First-principles data

When the (010) surface of HfNb3 in Immm is calculated with r²SCAN, the work function Φ is 4.57 eV.
We ran HISS on rhombohedral ZnInAsSe in R3m and found that its calculated bandgap energy E$_{g}$ from HISS is 1.36 eV and its calculated E$_{g}$^dir − E$_{g}$ (HISS) is 0.00 eV.
When CaPd2Pt3 in P6/mmm is calculated with r²SCAN, the V/N is 18.0 Å³/atom.
When tetragonal Li$_{3}$PS$_{4}$ (lithium tetrathiophosphate) in I$\bar{4}$2m is calculated with HSE, the calculated VBM–CBM gap is 4.04 eV.
When tetragonal Li$_{2}$CaSnO$_{4}$ in I$\bar{4}$2m is calculated with HSE, the calculated minimum direct band gap is 4.54 eV.
When monoclinic Rb$_{2}$CN$_{2}$ (rubidium cyanamide) in C2/m is calculated with r²SCAN, the hole polaron level depth (ε$_{pol}$ − E$_{VBM}$) is 1.15 eV and the stabilisation energy of the self-trapped hole relative to the delocalised hole is 0.473 eV.
When hexagonal Nb$_{5}$Pt$_{3}$ in P6$_{3}$/mcm is calculated with r²SCAN (remark: the magnetic order is undecided), the maximum atomic magnetic moment μ$_{max}$ is 0.33 μB, the saturation magnetization is 0.12 T, the Fermi-level spin polarization magnitude is 18 % and the energy advantage of parallel spin alignment over the best alternative arrangement is 1 meV per magnetic atom.
We ran r2SCAN+rVV10 on Fe2Ga2Se5 in C2/m and found that its B$_{0}$ is 42 GPa.
We ran r²SCAN on Na2Mo3Te3O16 in C2 and found that its V/N is 14.1 Å³/atom. In the lab, Na2Mo3Te3O16 (C2) shows a volume of 14.07 Å³/atom (293 K, diffraction).
We ran HSE on K2Re3S6 in C2/c and found that its calculated minimum direct band gap is 2.24 eV and its calculated energy gap including spin-orbit interaction is 2.18 eV.
When Bi2In4Se9 in P21/m is calculated with DD-RSH-CAM with spin-orbit coupling, the calculated VBM–CBM gap is 1.69 eV.
When orthorhombic Y$_{3}$WB$_{7}$ in Cmcm is calculated with r²SCAN, the elongation of the Wulff shape is 1, the flatness of the equilibrium crystal shape is 1.115, the fraction of the Wulff shape covered by the predominant {hkl} family is 34 %, the average surface energy of the equilibrium crystal shape is 2.13 J m-2, the 5 nm particle formation energy is -0.435 eV/atom and the Wadell sphericity of the Wulff polyhedron is 0.95.